Computed values

Task: estimate the RPA result for monoclinic ZnWO4 (on the r2SCAN structure).
Answer: bulk modulus B 144 GPa
Experiment gives ZnWO4 (P2/c) a bulk modulus of 145 GPa (wolframite, powder, high-pressure x-ray diffraction).

Q: What does HSE06 with spin-orbit coupling give for Ta2NiS5 (Cmcm, no. 63) (on the r2SCAN+rVV10 structure)?
A: The theoretical E_gap is 0.44 eV.
When it is measured, the band gap is 0.3 eV (single crystal, 15 K, electronic Raman scattering).